Sr2Ga3 (Fdd2), (100) slab, t_film = 13.0 Å
functional: DFT (PBEsol)
calculated band gap: 0.00 eV

Mg2IrSi2 (P4/mbm), (100) slab, t_film = 12.4 Å
functional: HSE12s+SOC
calculated band gap: 0.00 eV

TaNbCSe2 (Cm)
functional: r2SCAN+D3(BJ)-ATM
calculated band gap: 0.00 eV

RaCd2As2 (P-3m1)
functional: TASK
calculated band gap: 1.09 eV

MgZnO2 (Pmma)
functional: hybrid DFT (HSE06)
calculated band gap: 4.34 eV
experimental value: Mg0.5Zn0.5O (alloy): band gap 4.5 eV (film, metastable solid solution)

TiS2 (P63mc), 2D sheet, 1L
functional: DFT-LDA
calculated band gap: 0.00 eV
experimental value: TiS2 (P-3m1): band gap 1.0 eV (film, 1 layer, ARPES)

ZrTiSi, (001) film, about 7 Å thick (on the ordered crystal's own axes)
functional: hybrid DFT (HSE06)
calculated band gap: 0.00 eV

TaSe2 (R-3m), sheet, 4 layers
functional: HSE06+D3(BJ)
calculated band gap: 0.00 eV
experimental value: bulk TaSe2 (P63/mmc): band gap 0 eV (a metal, no gap)